First-principles data

Cs2CdSeSO6 (R-3m), R-3m order with 0% unlike pairs by PBEsol => configurational energy (R3m ordering taken as zero) 2.102 meV atom⁻¹
TaW5Mo2 (Pm), -2% biaxial strain in the (010) plane by EAM (force field) => mean atomic volume 15.7 Å3/atom
Cu6MnO8 (Fm-3m) by PBE+U => largest on-site spin moment 4.390 μB
Ga2AlN3 (P3m1), at 4 GPa by PBEsol => lattice parameter a 3.138 Å, c-axis length 15.26 Å, mass density 5.319 g/cm³, mean distance to the closest neighbouring atom 1.908 Å, minimum distance from Al to its nearest neighbors 1.884 Å, longest Al–X distance (X = first-shell neighbor) 1.902 Å
Mo4S4SeTe3 (P3m1), +3% shear strain between [11-20] and [1-100] by MACE-MPA-0+D3(BJ) (machine-learned potential) => strain energy per atom 4.025 meV atom⁻¹, shear stress σs 2.121 GPa
PbSn3O4, sheet by PBEsol => lattice parameter a 4.067 Å, b-axis length 7.149 Å, mean distance to the closest neighbouring atom 2.196 Å, out-of-plane distance between the outermost atoms 2.408 Å
MoNbCN (P3m1) by PET-OMAD-S (machine-learned potential) => formation energy from the elements -0.70 eV atom⁻¹
InAlN2 (P3m1), at 20 GPa by PBEsol (remark: doubtful) => mean electronic dielectric constant ε∞ 5.893, n∞ (orientational average) 2.428
SiSn (Imm2) by PBE => mean atomic volume 27.9 Å3/atom
Mg2BVO6 (R3), -4.5% uniaxial strain along [11-20] by HSE06 => theoretical Eg 4.43 eV
Cs3AuSe (P6_3/mmc), on the lattice of Cs3AuS by rSCAN => hole effective mass mh* harmonically averaged over directions 2.094 mₑ
β-Co, started as fcc by PET-OMat-S (machine-learned potential) => mean atomic volume 10.9 Å3/atom [experimental value: volume 11.13 Å³/atom (diffraction)]